evGW0@r²SCAN gives Cl3K (P-1, no. 2) a calculated smallest direct gap of 5.863 eV.

HSE06 hybrid DFT predicts that the (11-20) face of Cd4Se2Te3Zn (R3m, no. 160) (6.6 Å film) has a calculated smallest direct gap of 2.305 eV.

HISS+SOC predicts that the (110) surface of ScNbO4 (C2/m) (11.1 Å film) has a calculated smallest direct gap of 5.984 eV. In the lab, bulk ScNbO4 (monoclinic wolframite-type, P2/c) shows a band gap of 4.8 eV (powder, UV-vis diffuse reflectance).

HSE03 gives the (110) face of La3NSeTe (P21/m, no. 11) (3.8 Å film) (remark: doubtful: the gap is so narrow that the bands may be crossed or inverted) a calculated smallest direct gap of 0.118 eV.

DFT (PBEsol) predicts that the (100) face of Cs2H4Ni (I4/mmm, no. 139) (15.2 Å film) has a calculated smallest direct gap of 1.246 eV.

rVV10 gives Ga8Te3Se5 (Cm) a calculated smallest direct gap of 0.270 eV.

rVV10 gives a 2D slab of HfS6SnZr (R3, no. 146) (3 layers) a calculated smallest direct gap of 0.934 eV.

HSE06 hybrid DFT gives HgP2 (Cm, no. 8) a calculated smallest direct gap of 1.154 eV and a hole mass (harmonic mean over directions) of 1.183 m_e.